## ordered Hf0.375Zr0.625N (space group P-6m2), P-6m2 ordering, 38% unlike pairs
DFT (r2SCAN) results
volume: 11.9 Å³/atom

## ordered Ga2S1.5Te1.5 (space group Immm), 4 GPa
DFT (r2SCAN) results
longest distance from S to its first shell of neighbours: 2.792 Å
change in volume: -6.042 %

## ordered Cs0.5Na0.5Cl (space group R-3m)
GW (G0W0@PBE) results
theoretical smallest direct gap: 7.180 eV

## Hf3NbTi2N6 (space group C2/m)
DFT (r2SCAN) results
formation energy: -1.84 eV/atom

## Hg6Si2O7 (space group C2/m), +2% biaxial strain in the (010) plane
MACE-MPA-0 (machine-learned potential) results
energy relative to the unstrained cell: 6.525 meV/atom
mean in-plane stress, positive in tension: 2.829 GPa

## cubic strontium titanium oxide, under uniaxial strain of +1% in the [001] direction
DFT (PBE) results
volume: 12.3 Å³/atom
measured: unstrained SrTiO3 (Pm-3m): volume = 11.91 Å³/atom (diffraction)

## In3Al3PAs5 (space group P3m1)
DFT (LDA) results
theoretical band gap: 0.30 eV

## gallium(III) nitride (space group P63/mmc)
DFT (PBEsol) results
remark: doubtful: it includes the strain energy of another functional's geometry
energy relative to the wurtzite structure: 575.1 meV/atom

## KSrCO3F (space group P-6m2), ε_biax = +1% in the (0001) plane
GLLB-SC results
electron effective mass: 0.65 m_e

## ScGaAl2N4 (space group Pm), +0.8% biaxial strain in the (001) plane
DFT (LDA) results
electron effective mass: 0.31 m_e

## Ge3Hf3N8 (space group P-6)
MACE-MPA-0 (machine-learned potential) results
bulk modulus: 99 GPa

## Ca2TiMoO6 (space group Fm-3m)
DFT (r2SCAN) results
remark: doubtful: it includes the strain energy of another functional's geometry
formation energy: -2.98 eV/atom

## B2 RuTa (space group Pm-3m)
DFT (LDA) results
density of states within about 0.2 eV of the Fermi level: 1.452 states/eV per atom
mean Fermi velocity: 3.605 10⁵ m/s

## Pb2MgSe3 (space group P-3m1)
DFT (PBE) results
shear modulus (Hill average): 26.11 GPa
Young's modulus (Hill average): 66.92 GPa
elastic constant C11: 79.49 GPa
elastic constant C12: 33.83 GPa
elastic constant C13: 37.62 GPa

## strontium lanthanum gallate (space group I4mm), under uniaxial strain of +2% in the [110] direction
GW (G0W0@PBE) results
theoretical band gap: 5.31 eV

## KLiNb2O6 (space group R3m)
DFT (r2SCAN) results
remark: doubtful
hole mass (harmonic mean over directions): 2.110 m_e

## Ti8Mo4CN3 (space group P-3m1), 12 GPa
DFT (r2SCAN) results
volume: 12.5 Å³/atom

## BePbSTe (space group R3m)
rev-vdW-DF2 results
volume: 23.2 Å³/atom

## ordered Sn0.5Ge0.3Si0.2 (space group Cm), ε_biax = +0.5% in the (001) plane
GFN1-xTB (tight binding) results
volume: 28.1 Å³/atom

## cubic diamond (carbon)
AM05 results
remark: without LO-TO splitting
highest zone-center phonon: 1312 cm-1
measured: highest zone-centre phonon = 1332 cm⁻¹ (diamond, single crystal, Raman)

## gallium(II) selenide, sheet, in-plane strain: +0.75%, biaxial
DFT (r2SCAN) results
lowest optical phonon at the zone centre (negative if imaginary): 58.84 cm⁻¹

## Sc3TaO7 (space group C2221), -0.8% biaxial strain in the (010) plane
DFT (PBE) results
electron effective mass: 1.68 m_e

## titania-II, -1.5% biaxial (001) strain at constant perpendicular cell length
GLLB-SC results
theoretical band gap: 4.85 eV
measured: TiO2 (Pbcn): band gap = 3.18 eV (powder, nanostructure, valence-loss EELS and UV-VIS diffuse reflectance)

## ordered Cd0.75Hg0.25Te (space group Pm)
DFT (PBEsol) results
volume: 34.0 Å³/atom

## ZrMoC2 (space group R-3m)
DFT (LDA) results
density of states within about 0.2 eV of the Fermi level: 0.329 states/eV per atom
mean Fermi velocity: 4.900 10⁵ m/s

## tungsten trisulphide (space group P4/ncc)
PET-OMat-S (machine-learned potential) results
remark: doubtful: it relaxed to a cell whose proportions differ from the given one's by over 8%
energy relative to the P6/mmm structure: -205.5 meV/atom

## L12 Ni3Pd
SevenNet-l3i5 (machine-learned potential) results
longitudinal speed of sound in a polycrystal: 5.271 km/s
transverse speed of sound in a polycrystal: 2.543 km/s
elastic Debye temperature: 370.3 K

## MnS (space group Cmc21)
DFT (PBE) results
largest spin moment on one atom: 4.039 μB
measured: MnS (α, Fm-3m): ordered moment = 5 μB (for Mn, 4.2 K)

## BiAlS3 (space group R3c), 1.5 GPa
DFT (PBEsol) results
lattice constant a: 6.586 Å
lattice constant c: 16.34 Å
density: 5.392 g/cm³
mean distance to the nearest neighbour: 2.447 Å
shortest distance from Al to its first shell of neighbours: 2.371 Å
longest distance from Al to its first shell of neighbours: 2.463 Å

## ScFe4P2 (space group P42/mnm)
DFT (PBE) results
volume: 12.1 Å³/atom

## GaBNAs (space group P-6m2)
vdW-DF-cx results
electron effective mass: 0.19 m_e

## SmMnCo3B (space group P6/mmm)
DFT (PBE) results
lattice constant a: 5.107 Å
lattice constant c: 6.816 Å